Calculated properties

| Compound | Space group | Case | Method | Remark | Result | experimental value |
|---|---|---|---|---|---|---|
| Y₂Mg₅Ga₂ | Amm2 | - | r²SCAN | - | calculated band gap Eg 0.00 eV | - |
| Ge3B4O8Te4 | P1 | - | PBE | - | ΔEf -1.48 eV/atom | - |
| LuFeO₃ orthoferrite | - | - | r2SCAN+U | - | maximum magnetic moment on an individual atom 3.93 μ_B; saturation magnetic polarisation Js 0.00 T; FM stabilisation energy against the most favourable competing order -197 meV per magnetic atom | saturation magnetisation 0.01189 T (weak ferromagnetism of canted antiferromagnet); LuFeO3 (P63cm): ordered moment 2.84 μB (for Fe, at 6 K, by neutron diffraction, on a bulk sol-gel sample) |
| Al₂TaO₅F | C2/m | - | r2SCAN+D4 | - | ΔEf -3.30 eV/atom | - |
| BaCoO2 | P3121 | - | PBE | - | maximum magnetic moment on an individual atom 1.96 μ_B; saturation magnetic polarisation Js 0.00 T; FM stabilisation energy against the most favourable competing order -54 meV per magnetic atom | - |
| NaGe2VO6 | C2/c | - | r2SCAN+U | - | V/N 11.6 Å³ per atom | volume 11.60 Å³/atom (diffraction) |
| LaRu₂As₂ | I4/mmm | - | PBE | - | net magnetic moment μ 0.00 Bohr magnetons per atom | - |
| D03 Cu₃Sn | - | - | the RPA on formation and cohesion (on PBEsol's orbitals) | from white Sn | ΔEf^RPA -0.03 eV/atom | Cu3Sn (orthorhombic Cu3Ti type, Pmmn): formation enthalpy -32.8 kJ/mol, or -0.085 eV/atom |
| HfGa | Cmcm | - | r²SCAN | - | ΔEf -0.60 eV/atom | - |
| Tl₂Ag₂SiS₄ | Fddd | - | r2SCAN+rVV10 | - | wavenumber of the strongest IR band 472 cm-1; integrated molar absorption coefficient of the strongest IR line 632 km/mol per formula unit; summed intensity of all IR-active modes per unit volume 12.77 km/mol per Å³; IR intensity ratio I_max/ΣI 23 %; ω_max(Γ) without LO-TO splitting 514 cm-1 | - |
| Rb₂La₂ZnTe₅ | C2/m | - | r2SCAN+rVV10 | - | V/N 38.6 Å³ per atom | - |
| MgAgAs | F4̄3m | - | HSE06 | - | calculated smallest direct band-gap energy Eg,dir 0.14 eV; ρ 5.50 g/cc; energy relative to competing phases 12 meV/atom | - |
| Tl₂Ti(BO₃)₂ | R3̄ | non-spin-polarized | r2SCAN+rVV10 | - | ρ 6.20 g/cc; crystal binding energy relative to isolated atoms 5.93 eV/atom | - |
| Rb₂SrTa₂O₇ | I4/mmm | - | r²SCAN | - | bulk modulus B 97 GPa | - |
| BaCoSi₂O₆ | Cmme | - | r2SCAN+U | - | ΔEf -2.82 eV/atom | - |
| Tl₃Mn₄F₁₃ | I4/mmm | - | r²SCAN | - | net magnetic moment μ 0.00 Bohr magnetons per atom | - |